Simulation summary

- Cd$_2$Ti$_3$ (space group I4/mmm, #139): anisotropic Eliashberg theory in PBEsol T$_c$ (aniso. Eliashberg) 0.2 K
- CuCaP (space group P6$_3$/mmc, #194): a calculation of effective masses (r2SCAN on HSE06's structure, without spin-orbit coupling) averaged hole mass from the r2SCAN meta-GGA 0.22 mₑ, electron density-of-states effective mass 2.79 mₑ, electron effective mass in the lightest direction 0.80 mₑ, effective electron mass m$_n$* in the direction of largest mass 0.81 mₑ, vertical energy gap from the conduction band edge to the next band up 0.26 eV, hole density-of-states effective mass 0.43 mₑ [experiment: CuCaP (P63/mmc): hole mass = 0.44 m_e (film)]
- half-Heusler MgLiSb: hybrid DFT (HSE06) theoretical direct band gap 2.46 eV
- BiAg$_2$Ca$_2$As (space group P2$_1$/m, #11): DFT (r2SCAN) formation energy from the elements -0.7 eV/atom